Simulation summary

Crystal, Symmetry, System, Theory, Remark, Result, experiment
Pd6Ge2Si, P-62m, under biaxial strain of +1.2% in the (0001) plane, PBE, -, out-of-plane strain ε_⊥ for the (0001) orientation -1.788 %, -
Ba3MgSn4O12, Pmm2, -, MACE-MPA-0 (machine-learned potential), -, volume per atom 14 Å³ per atom, -
Zr2PtNi, Amm2, under biaxial strain of -1.5% in the (001) plane, PBE, -, D(E) averaged from about 0.2 eV below to about 0.2 eV above E_F 0.572 states/eV per atom; average band velocity magnitude at E_F 3.531 10⁵ m/s, -
Ir8GeSi7, R3, -, PBEsol, -, formation energy -0.6 eV per atom, -
Mn3TeO6, R-3, "under biaxial strain of +2% in the (0001) plane, other dimensions fixed", PBE, not the ground state, computed electronic band gap 0.0 eV, "Mn3TeO6 (R-3): optical gap = 2.6 eV (from a plot for an indirect gap, at room temperature, by diffuse reflectance, on a powder)"
BaSrHf2O6, P4/mmm, -, GW (G0W0@PBE), -, computed electronic band gap 5.3 eV, -
beta-cristobalite SiO2, Fd-3m, -, HSE06, -, computed electronic band gap 7.1 eV, "SiO2 (amorphous, fused silica): band gap = 9.0 eV (298 K)"
L11 PtCu, -, uniaxial [0001] strain of +1%, PBE, -, computed electronic band gap 0.0 eV, -